Calculated properties

| Crystal | Symmetry | Theory | Bulk modulus B_0 [GPa] | experiment |
|---|---|---|---|---|
| hexagonal ZnAuLa2Si2 | P-6m2, hexagonal | PET-OMAD-S (machine-learned potential) | 84 | - |
| Hf2O | Pnnm | MACE-MPA-0 (machine-learned potential) | 207 | - |
| trigonal PbCoRuO6 | P312, trigonal | PBEsol | 90 | - |
| In3GaAsPSb2 | Amm2 | GAM | 38 | - |
| hexagonal CaC6 | P63/mmc, hexagonal | PET-OMat-S (machine-learned potential) | 147 | CaC6 (rhombohedral, R-3m): bulk modulus = 119 GPa (300 K, synchrotron x-ray diffraction in diamond-anvil cell) |
| monoclinic AgYS2 | C2, monoclinic | PET-OMAD-S+D3(BJ) (machine-learned potential) | 80 | - |
| orthorhombic ZnNi2V | Cmmm, orthorhombic | r²SCAN | 195 | - |
| hexagonal Pt3Cr | P63/mmc, hexagonal | r²SCAN | 224 | - |
| orthorhombic TiSb2P2 | Amm2, orthorhombic | PBEsol | 78 | - |
| hexagonal Al3PdCa3Ge2 | P-62m, hexagonal | r²SCAN | 71 | - |
| orthorhombic AlGa2AsSb2 | C222, orthorhombic | PBEsol | 58 | - |
| BaPdO3 | P63mc | PBEsol | 70 | - |